Simulation summary

Crystal & Space group & Case & Method & Remark & Result & measured \\
\hline
B6 C3 S2 Se1 & - & Te replacing S (TeS) in a sheet, 1 in every 6 substituted & PBE+D3(BJ) & doubtful & E_vac − E_CBM 3.66 eV & - \\
tolbachite (CuCl2) & C2/m, monoclinic & 2D sheet, 3-layer & PBE+D3(BJ) & - & mean NN distance 2.284 angstrom; thickness t measured between outermost atomic centres 14.22 angstrom; mean interlayer d-spacing 5.731 angstrom & - \\
ordered Hf0.5Ti0.5O2 & Pmmm, orthorhombic & - & r2SCAN & - & E_f -3.58 eV/atom & HfTiO4 (orthorhombic alpha-PbO2 type, disordered, Pbcn): formation enthalpy = -2034 kJ/mol (powder, 298 K, oxide-melt solution calorimetry with tabulated oxide enthalpies) \\
Hf2SSe2Te & P3m1 & neutral Se-on-S antisite, 24-atom cell, from the pure elements & PET-MAD-S 1.6 (machine-learned potential) & doubtful: it includes the strain energy of another functional's geometry & defect formation energy 0.34 eV & - \\
Si1 Sn2 & Imma, orthorhombic & As replacing Sn (AsSn) (next to 4 Sn), 1 in every 20 substituted & PBEsol & doubtful: it includes the strain energy of another functional's geometry & substitution energy 0.02 eV & - \\
Cl1 Ga1 Te1 & Pnnm, orthorhombic & - & SevenNet-l3i5+D3(BJ) (machine-learned potential) & - & mean atomic volume 29.0 Å³/atom & volume = 28.80 Å³/atom (diffraction) \\
TaWN2 & P3m1 & neutral N vacancy (next to 4 W), under +0.8% of biaxial strain in the (0001) plane, 32-atom cell & PBE & - & average outward displacement of the defect's nearest neighbors -0.092 angstrom; maximum host-atom displacement Δr_max 0.185 angstrom & - \\
rutile GeO2(1 0 0) surface & - & 13.3 Å thin film & rSCAN & - & E_vac − E_VBM 8.87 eV & - \\
As1 Ga6 N5 & P3m1, trigonal & - & SCAN & doubtful: the average over energy may be far from the value at the Fermi level itself, and can even change the other way & D(E) averaged from about 0.4 eV below to about 0.4 eV above E_F 0.117 states/eV per atom & - \\
rutile VO2 & P42/mnm & (001) surface, 5.7 Å film & LDA & doubtful: it includes the strain energy of another functional's geometry & surface energy σ 1.56 J m⁻² & - \\
C1 Ge3 Si4 & P-43m, cubic & P replacing Ge (PGe), 1 in every 12 substituted & GFN1-xTB (tight binding) & - & D(E) averaged from about 0.4 eV below to about 0.4 eV above E_F 0.117 states/eV per atom & - \\
Ge2 Hf1 O16 Si2 Sn3 & Pmm2, orthorhombic & - & HSEsol & doubtful: it includes the strain energy of another functional's geometry & Sn2SiGeO8–Hf2SiGeO8 mixing energy (Immm endmembers as reference) 5.560 meV per atom & - \\
Cl4 Co1 Li2 & Cmmm, orthorhombic & Sb replacing Co (SbCo), 1 in every 4 substituted & PBEsol & - & cell parameter a 7.201 angstrom; unit cell dimension b 10.31 angstrom; cell parameter along the c axis 3.552 angstrom; mean dopant–neighbour distance over the 6 closest atoms 2.634 angstrom & - \\
InGaSSe & P-6m2 & neutral In-on-Ga antisite, 32-atom cell, from the pure elements & r²SCAN+D3(BJ) & - & defect formation energy 0.15 eV & - \\
YScInN3 & P3m1 & (11-20) surface, 6.6 Å film & PBEsol & - & mean NN distance 2.138 angstrom; film thickness (nucleus to nucleus) 5.086 angstrom; minimum distance between any two atoms 2.052 angstrom & - \\
ordered Cd0.6Hg0.2Zn0.2Te(0 1 0) surface & Cm, monoclinic & 6.8 Å thin film & PBEsol & - & E_vac − E_CBM 3.80 eV & - \\